Simulation summary

Q: What does SOGGA give for cubic ordered Ti₀.₅Zr₀.₅Zn in Fm-3m, cubic?
A: The ΔHf is -0.24 eV per atom.

Q: What does r2SCAN give for hexagonal molybdenum niobium nitride MoNb₅N₆ in P-6m2, hexagonal?
A: The electron-phonon resistivity at 300 K is 47.3 μΩ-cm.

Q: What does r2SCAN give for monoclinic rubidium potassium sodium bromide RbK₂NaBr₄ in P2/m, monoclinic (on the lattice of RbK2NaI4)?
A: The lowest zone-centre optic mode frequency (negative when imaginary) is -55.01 cm^-1, the average high-frequency dielectric constant is 2.269 and the directionally averaged long-wavelength refractive index is 1.506.

Task: estimate the r2SCAN result for Y2WMo in P4mm.
Answer: ρab (phonon-limited, 300 K) 28.28 μΩ-cm, c-axis ρe-ph at room temperature 55.01 μΩ-cm, electron-phonon coupling constant λ 0.484 and electronic mean free path at room temperature 4.073 nm

Q: What does PET-OMAD-S+D3(BJ) (machine-learned potential) give for orthorhombic Al₄P₂AsSb in Pmm2, orthorhombic (at 1.5 GPa)?
A: The mean phonon thermal conductivity κph at a temperature of 300 K is 24.67 W/m·K and the mean phonon thermal conductivity κph at room temperature, excluding phonon-isotope scattering is 24.93 W/m·K.

Q: What does r2SCAN give for ilmenite LiNbO₃ (-0.5% biaxial strain in the (0001) plane)?
A: The lowest zone-centre optic mode frequency (negative when imaginary) is 174.6 cm^-1, the average high-frequency dielectric constant is 4.158, the directionally averaged long-wavelength refractive index is 2.039 and the birefringence (ne − no) is -0.385.
In the lab, unstrained LiNbO3 (R3c) shows an electronic permittivity of 4.5 (single crystal, at 1060 nm, square of refractive index at 1.06 um), a refractive index of 2.2 (at 1060 nm, 298 K) and a size of the birefringence of 0.086 (single crystal, at 633 nm).

Q: What does MACE-MPA-0+D3(BJ) (machine-learned potential) give for orthorhombic InGaAsSb in Pmm2, orthorhombic (-3% uniaxial strain along [100])?
A: The E(ε) − E(0) is 4.074 meV atom⁻¹ and the stress along the uniaxial loading direction (positive for tension) is -1.536 GPa.

Task: estimate the HSE06 result for orthorhombic hafnium silicide HfSi in Cmcm, orthorhombic (remark: doubtful: it includes the strain energy of another functional's geometry).
Answer: ΔHf -0.89 eV per atom
Experiment gives HfSi (Pnma) a formation enthalpy of -34 kcal/mol, or -0.737 eV/atom (298 K, listed as formation energy).

Task: estimate the mBEEF result for L12 Ni3Sn in Pm-3m.
Answer: volume per atom 12.4 Å3/atom
As measured, it has a volume of 13.03 Å³/atom (diffraction).

Task: estimate the r2SCAN+rVV10 result for TiSnTe4 in P3m1 (-1.5% biaxial strain in the (0001) plane).
Answer: volume per atom 30.2 Å3/atom

Task: estimate the PBEsol result for tetragonal intermetallic AgLaCoAl₂ in P4/mmm, tetragonal.
Answer: volume per atom 19.8 Å3/atom

Task: estimate the r2SCAN result for monoclinic In₂Al₄AsP₃Sb₂ in C2, monoclinic.
Answer: ΔHf -0.43 eV per atom

Task: estimate the r2SCAN result for tetragonal nickel gold silicide Ni₂AuSi in P4/mmm, tetragonal.
Answer: electronic DOS in a window of about ±0.2 eV centered on the Fermi energy 0.709 states/eV per atom, mean Fermi speed 3.368 10⁵ m/s, direction-averaged Drude plasma frequency 4.665 eV, in-plane Drude plasma frequency 4.920 eV, unscreened plasma frequency along c 4.108 eV and ⟨ρλ⟩ (orientational average) 9.379 10⁻¹⁶ Ω m²

Task: estimate the PBEsol result for trigonal As₂O₃ in P31c, trigonal (at 5 GPa) (remark: without LO-TO splitting).
Answer: highest optical phonon frequency at Γ 712 cm^-1
Experimentally, As2O3 (P21/c) at ambient pressure has a highest zone-centre phonon of 814 cm⁻¹ (Raman).

Q: What does evGW@r2SCAN give for rhombohedral InAl₃AsSb₃ in R3m, rhombohedral?
A: The calculated lowest direct band-gap energy E_dir is 0.685 eV.

Q: What does PBEsol give for rhombohedral thallium bismuth selenide TlBiSe₂ in R3m, rhombohedral?
A: The volume per atom is 29.1 Å3/atom.